Calculated properties

formula	space group	case	measured	theory	V/N [Å3/atom]
anti-CdCl2-type Cs<sub>2</sub>O	R-3m, no. 166	biaxially strained by -1.2% in the (0001) plane	unstrained Cs2O (R-3m): volume 33.10 Å³/atom (diffraction)	PBEsol	33